IrSc₄ (P1̄, triclinic); r²SCAN; atomic volume 21.7 Å³/atom
NaLiBe2Bi2 (P-3m1); GGA-PBEsol (remark: doubtful: the cell is unstable against strain in DFT); stiffness matrix element C11 100.6 GPa; stiffness matrix element C12 23.29 GPa; stiffness matrix element C13 11.70 GPa; stiffness matrix element C33 41.87 GPa; stiffness matrix element C44 -2.88 GPa
NaGeP (R3m, rhombohedral); GGA-PBEsol; electron effective mass 0.27 m_e
iron monoboride (Cmcm, orthorhombic), -1.2% (001) biaxial strain; r²SCAN; density of states within about 0.2 eV of the Fermi energy 0.471 states/eV per atom; ⟨v_F⟩ 3.930 10⁵ m/s; spin polarisation near the Fermi level -48.41 %; maximum atom-resolved spin moment 1.991 μB; total energy per atom referenced to zero strain 3.800 meV per atom; ⟨σ_∥⟩ (tension positive) -6.176 GPa [experimental value: unstrained FeB (Pnma): ordered moment 1.1 μB (for Fe, 4 K, magnetisation)]
LiYSTe (P3m1); HISS; atomic volume 26.5 Å³/atom
hcp Au (P63/mmc), -0.5% uniaxial strain along [11-20]; GGA-PBEsol; atomic volume 17.0 Å³/atom [experimental value: unstrained Au (P63/mmc): volume 17.77 Å³/atom (diffraction)]
KIrS2 (R3m); PET-OMAD-S (machine-learned potential); isotropic shear modulus μ (Hill approximation) 38.58 GPa; Hill-averaged Young's modulus 98.67 GPa; stiffness matrix element C11 159.6 GPa; stiffness matrix element C12 60.65 GPa; stiffness matrix element C13 39.86 GPa; stiffness matrix element C33 96.72 GPa
Ga₂InAlO₆ (Cm, monoclinic); r²SCAN+D3(BJ); formation energy from the elements -2.24 eV atom⁻¹
Al₂GaN₃ (I4̄m2, tetragonal); DFT-LDA; atomic volume 10.5 Å³/atom
Pb₂SnSiO₈ (P2/m, monoclinic); PBE0; calculated lowest direct band-gap energy E_dir 2.334 eV
Zn₂HgMg₂Te₅ (R3m, rhombohedral); r²SCAN; calculated band gap 1.04 eV
SnPd₂Lu (Fm3̄m, cubic), [001], [110] shear strain component = +2.25%; WC; density of states within about 0.2 eV of the Fermi energy 0.440 states/eV per atom; ⟨v_F⟩ 5.732 10⁵ m/s
Sc₃GeSe₂ (Immm, orthorhombic), +3% strain applied along the [100] axis; HSE12; density of states within about 0.2 eV of the Fermi energy 0.239 states/eV per atom; total energy per atom referenced to zero strain 7.214 meV per atom; uniaxial stress (tension positive) 3.763 GPa
Mg₅AsP₇ (Cm, monoclinic); GGA-PBEsol; Γ-point frequency of the computational cell's topmost phonon branch 496.2 cm^-1
cupric oxide (P4₂/mmc, tetragonal); GGA-PBEsol; formation energy from the elements -0.61 eV atom⁻¹ [experimental value: CuO (monoclinic, C2/c): formation enthalpy -155.2 kJ/mol, or -0.8043 eV/atom (298 K)]
CuRuIrTi (Pmmm, orthorhombic); PET-OMAD-S (machine-learned potential); bulk modulus B 232 GPa